Simulation summary

At the MGGAC level, Ti at the Se position (TiSe) (site 1 of 2) in γ-gallium(II) selenide [R3m] (1 in 14) shows a computed max. energy gap near E_F of 0.918 eV and a computed HOMO-LUMO energy gap ΔE_HL of 0.918 eV. Experimentally, undoped GaSe (R3m) has a band gap of 2.1 eV (Photoluminescence).

According to DFT-r2SCAN, Cr at the Al position (CrAl) in hexagonal Ti3Al (trititanium aluminide) [P63/mmc] (1 in 6) has an energy of substitution of 1.92 eV.

According to HSE06+D3(BJ), monoclinic Nb2WSe4S2 [Cm] (remark: doubtful: it includes the strain energy of another functional's geometry) has an alloy formation enthalpy from the C2/m parent compounds Nb2WSe6 and Nb2WS6 of -8.319 meV atom⁻¹.

At the DFT-HSE06 level, the (100) surface of D022 MoNi3 [I4/mmm] (7.1 Å film) shows a density of states within about 0.2 eV of the Fermi energy of 0.467 states/eV per atom.

At the DFT-HSE06 level, monoclinic Pb4AsI5(010) surface [C2/m] (8.9 Å film) shows an E_surf of 0.16 J m-2.

According to SG4, a neutral Ba vacancy (VBa) (14-fold site) in monoclinic Ba6PdN [C2/m] (32-atom cell) has a density of states within about 0.4 eV of the Fermi energy of 1.043 states/eV per atom.

According to DFT-HSE06, a neutral Se-on-S antisite (site 3 of 3) in Zn8S5Se3 [Pmm2] (32-atom cell) has a mean radial displacement of the defect's first coordination shell (positive outward) of 0.083 Å and a maximum change in position of a host atom of 0.090 Å.

According to DFT-HSE06, a neutral Ga vacancy (VGa) (site 3 of 6) in monoclinic Ga6N5Sb [Pm] (24-atom cell, from the pure elements) (remark: doubtful: it includes the strain energy of another functional's geometry) has an energy of formation of -0.37 eV.